## tetragonal PbTiO3, +0.8% biaxial strain in the (001) plane
PBEsol+U results
V/N: 12.5 Å³ per atom
experiment: unstrained PbTiO3 (P4mm): volume 12.68 Å³/atom (298 K, diffraction)

## Ta [Im-3m], -2% biaxial strain in the (001) plane
DFT-PBE results
V/N: 18.0 Å³ per atom
experiment: unstrained Ta (Im-3m): volume 18.01 Å³/atom (diffraction)

## Fe2Ni [P-3m1], -0.75% biaxial strain in the (10-10) plane
DFT-PBEsol results
V/N: 10.9 Å³ per atom

## CdI2-type PtSe2
PBE+D3(BJ) results
V/N: 19.8 Å³ per atom
experiment: volume 20.18 Å³/atom (diffraction)

## Y2MnCoO6 [P-6m2]
DFT-PBEsol results
remark: not the ground state
V/N: 12.0 Å³ per atom

## Ca2ZnN2 [I4/mmm], +2.4% biaxial strain in the (001) plane
DFT-PBE results
V/N: 17.0 Å³ per atom
experiment: unstrained Ca2ZnN2 (I4/mmm): volume 16.26 Å³/atom (diffraction)

## Fe4CoNi5 [P4/mmm]
DFT-PBEsol results
V/N: 10.7 Å³ per atom

## Ti4CrMoN6 [C2/m], +1.2% uniaxial strain along [100]
DFT-PBEsol results
V/N: 9.3 Å³ per atom

## Ag3CuIn8 [C222]
PBE+D3(BJ) results
V/N: 21.3 Å³ per atom

## cubic CsPbBr3
DFT-PBE results
V/N: 43.3 Å³ per atom
experiment: volume 40.45 Å³/atom (diffraction)

## CoPt2Ni2 [Imm2]
DFT-PBEsol results
V/N: 12.5 Å³ per atom

## LuTaO4 [P-4m2]
RPBE results
V/N: 11.5 Å³ per atom
experiment: LuTaO4 (P2/c): volume 11.92 Å³/atom (diffraction)

## Ga4Al4N7As [Pm], +0.8% uniaxial strain along [100]
DFT-PBE results
V/N: 12.5 Å³ per atom

## Zn3S2Se [P3m1], -2.4% biaxial strain in the (11-20) plane
Stillinger-Weber (force field) results
V/N: 20.4 Å³ per atom

## ordered TiSi0.625Ge0.375 [C2/m]
DFT-PBE results
V/N: 15.3 Å³ per atom

## ordered Mg0.5Zn0.5Ga2O4 [F-43m], -2.4% biaxial strain in the (110) plane
SevenNet-l3i5 (machine-learned potential) results
V/N: 10.5 Å³ per atom

## Ba2CaTeO6 [Fm-3m], at 6 GPa
DFT-PBEsol results
V/N: 14.1 Å³ per atom

## ordered Na0.5Li0.5TaO3 [R3], -1.5% uniaxial strain along [1-100]
DFT-PBEsol results
V/N: 11.2 Å³ per atom

## BiO2 [P4_2/mnm], +1.2% uniaxial strain along [001]
PET-OMat-S (machine-learned potential) results
V/N: 16.0 Å³ per atom
experiment: unstrained BiO2 (P21/m): volume 23.80 Å³/atom (298 K, diffraction)

## MnFe2 [C2/m]
PET-OMat-S (machine-learned potential) results
V/N: 11.2 Å³ per atom

## tetragonal ZrO2, -1.5% biaxial strain in the (001) plane
rigid-ion Morse (force field) results
remark: doubtful
V/N: 10.7 Å³ per atom
experiment: unstrained ZrO2 (P42/nmc): volume 11.16 Å³/atom (diffraction)

## MgZnSiO4 [C2/m]
rigid-ion Morse (force field) results
V/N: 10.6 Å³ per atom

## Ba2TiSnO6 [Fm-3m], at 3 GPa
DFT-PBEsol results
V/N: 13.0 Å³ per atom

## WMoN2Br2 [P-6m2]
vdW-DF-cx results
V/N: 14.5 Å³ per atom

## Sn6PAs3 [R-3m]
PET-OMat-S (machine-learned potential) results
V/N: 30.8 Å³ per atom

## BaZn2PAs [P3m1]
DFT-PBEsol results
V/N: 22.4 Å³ per atom

## ordered Ga0.5Al0.5P [Cm], Cm order with 44% unlike pairs
GFN1-xTB (tight binding) results
V/N: 21.9 Å³ per atom

## Ag [R-3m]
DFT (LDA) results
V/N: 16.3 Å³ per atom
experiment: Ag (Fm-3m): volume 16.87 Å³/atom (diffraction)

## Ba2LaNbO6 [C2/m], -1% biaxial strain in the (001) plane
DFT-PBEsol results
V/N: 15.8 Å³ per atom
experiment: unstrained Ba2LaNbO6 (C2/m): volume 15.61 Å³/atom (300 K, diffraction)

## Sc3Ga2N5 [I4/mmm], +1% biaxial strain in the (100) plane
PET-MAD-S 1.6 (machine-learned potential) results
V/N: 10.7 Å³ per atom

## TaWTi2Si4 [Pmm2], +1% biaxial strain in the (100) plane
DFT-PBEsol results
V/N: 15.0 Å³ per atom

## ordered Ba0.5Sr0.5ZrO3 [R3m], +1.5% biaxial strain in the (0001) plane
MACE-MPA-0 (machine-learned potential) results
V/N: 15.4 Å³ per atom